Simulation summary

| Compound | Symmetry | System | Functional | Mean density of states in a window of roughly ±0.2 eV centred on EF [states/eV per atom] | Spin polarization ratio near the Fermi energy [%] | Maximum spin magnetic moment on a single atom [μ_B] | measured |
|---|---|---|---|---|---|---|---|
| ScCo2Sn | Fm-3m | at 10 GPa | HISS | 0.394 | -51.82 | 1.781 | ScCo2Sn (Fm-3m) at ambient pressure: ordered moment = 0.55 μB (for Co, magnetization at 5 K) |